Calculated properties

OFR2 predicts that Sr2RuAlSe6 (space group Fm-3m) has a magnetization M of 0.21 μB per atom. OFR2 gives CoFe2Ni5 (space group Cmmm) a magnetization M of 1.31 μB per atom. WC predicts that Fe6BSi2 (space group P-62m) has a magnetization M of 1.33 μB per atom. hybrid DFT (HSE06) predicts that CaCoS2O8 (space group C2/m) (↑↑ spin arrangement) has a magnetization M of 0.25 μB per atom. DFT (r2SCAN) gives PuRu2Si2 (space group Fmmm) (+3.6% biaxial strain in the (001) plane) (remark: not the ground state) a magnetization M of 0.03 μB per atom. Experiment gives Co2B (Al2Cu type, I4/mcm) at ambient pressure a saturation moment per atom of 0.507 μB (bulk magnetic measurements). DFT (PBEsol) gives Co2B (space group I4/mcm) (at 2.5 GPa) a magnetization M of 0.59 μB per atom. hybrid DFT (HSE06) gives Ti2NbSn (space group P42/mmc) a magnetization M of 0.67 μB per atom. optB86b-vdW+SOC gives CaCr2In4 (space group I4/mmm) (remark: not the ground state) a magnetization M of 1.00 μB per atom. DFT (PBEsol) gives Mn2NiPdAl4 (space group Pmmm) (ε_biax = +4.5% in the (001) plane, all other strains zero) a magnetization M of 0.57 μB per atom. DFT (PBEsol) gives KFeSe2 (space group C2/c) ((001) in-plane biaxial strain of -1.5%) a magnetization M of 0.00 μB per atom. r2SCAN+SOC gives CoPt2Cu (space group P4/mmm) a magnetization M of 0.65 μB per atom. DFT (PBEsol) gives SmYCo (space group Immm) (+1% biaxial strain in the (100) plane) (remark: doubtful) a magnetization M of 1.99 μB per atom. DFT (r2SCAN) gives Fe5Co2Pt2Ni (space group P4mm) a magnetization M of 2.01 μB per atom. BEEF-vdW gives ScCoF6 (space group R-3) (lattice fixed to that of TlCoF6) a magnetization M of 0.50 μB per atom. DFT (PBEsol) predicts that VIr4Ge3 (space group I4/mmm) has a magnetization M of 0.18 μB per atom. AM05 gives Pb2FeBiO6 (space group Fm-3m) a magnetization M of 0.29 μB per atom. r2SCAN+rVV10 predicts that HfVS3Se (space group Pm) has a magnetization M of 0.17 μB per atom. DFT (PBEsol) predicts that Sc3Mn2IrSnGe2 (space group Amm2) (+4.5% uniaxial strain along [010], other dimensions held) has a magnetization M of 0.67 μB per atom. mBJ predicts that Rb2MoOCl5 (space group I4mm) ((110) in-plane biaxial strain of +2%) has a magnetization M of 0.11 μB per atom. DFT (PBEsol) predicts that MnFeNi6 (space group P4/mmm) has a magnetization M of 1.20 μB per atom. DFT (r2SCAN) gives Ce2FeGe4 (space group Amm2) a magnetization M of 0.29 μB per atom. DFT (r2SCAN) predicts that Mn3Fe2Co2 (space group Fmmm) (P = 1.5 GPa) has a magnetization M of 2.87 μB per atom. DFT (LDA) predicts that Hf3FeIr2 (space group P4/mmm) ((001) in-plane biaxial strain of +1.2%) (remark: doubtful) has a magnetization M of 0.15 μB per atom. HSE06+D3(BJ) gives W2V2S5Te3 (space group P3m1) (lattice fixed to that of W2Mo2S5Te3) a magnetization M of 0.17 μB per atom. DFT (r2SCAN) predicts that La2NiGaO6 (space group C2/m) (opposite spins on successive (010) layers) has a magnetization M of 0.00 μB per atom. When unstrained H4FeO2Cl2 (C2/m) is measured, the saturation moment per atom is 0.4722 μB (in a saturating field, 4 K, static-field magnetization). DFT (r2SCAN) gives H4FeO2Cl2 (space group C2/m) (uniaxial [001] strain of +3%, laterally clamped) a magnetization M of 0.44 μB per atom. AM05+SOC gives C4H12CuN2O6 (space group C2/c) a magnetization M of 0.04 μB per atom. AM05 predicts that Cs2CrClBr5 (space group I4mm) ((001) in-plane biaxial strain of -1.2%) has a magnetization M of 0.25 μB per atom. DFT (r2SCAN) predicts that CdFeC2O6 (space group R-3) (opposite spins on successive (0001) layers) has a magnetization M of 0.00 μB per atom. DFT (PBEsol) gives MnTiCl6 (space group R-3) a magnetization M of 0.62 μB per atom. PBEsol+SOC gives MoFeIr2 (space group Pmmm) (remark: not the ground state) a magnetization M of 0.60 μB per atom. rVV10+SOC predicts that Mg4FeSTe4 (space group I-4) has a magnetization M of 0.40 μB per atom.